First-principles data

According to PBE, Y6Ir2Al in Immm has a magnetic moment of 0.00 μ_B/atom.

At the r2SCAN level, Cu3Ba4TlO8 in I4/mmm shows a D_calc of 6.68 g/cm³ and an atomization energy per atom of 4.59 eV atom⁻¹.

According to r2SCAN, FeCu4LiO8 in F-43m has a magnetic moment of 0.21 μ_B/atom.

At the r²SCAN+rVV10 level, ZnBaBr4 in I-42m shows a D_calc of 4.29 g/cm³, a formation energy ΔE_cp relative to the most competing phases of 22 meV atom⁻¹ and an atomization energy per atom of 3.40 eV atom⁻¹.

According to HSEsol, K2TeS3 in Cc has a magnetic moment of 0.00 μ_B/atom.

According to r2SCAN, Pt2TlBi in P-6m2 has a magnetic moment of 0.00 μ_B/atom.

At the PBE level, Sc2MnS4 in Fd-3m shows an average volume per atom of 21.3 Å³/atom. Measurements on Sc2MnS4 (Fd-3m) find a volume of 21.30 Å³/atom (diffraction).

At the r2SCAN level, Tb3Mg11Ru2 in P-3m1 shows an average volume per atom of 23.2 Å³/atom.

According to r²SCAN+rVV10, Au2MgCl4 in C2/m has a D_calc of 5.86 g/cm³, a formation energy ΔE_cp relative to the most competing phases of 55 meV atom⁻¹ and an atomization energy per atom of 3.18 eV atom⁻¹.

At the r2SCAN level, AlTaZr2B8 in P6/mmm shows a D_calc of 6.92 g/cm³, a formation energy ΔE_cp relative to the most competing phases of 52 meV atom⁻¹, an atomization energy per atom of 6.73 eV atom⁻¹ and a density of states at the Fermi level of 0.20 per eV per atom.

According to r²SCAN+rVV10, KB3O5 (potassium triborate) in P21/c has a magnetic moment of 0.00 μ_B/atom.

According to r2SCAN, VHgKO4 in Cmcm has a shear elastic modulus of 15.6 GPa and a tensile modulus of 42 GPa.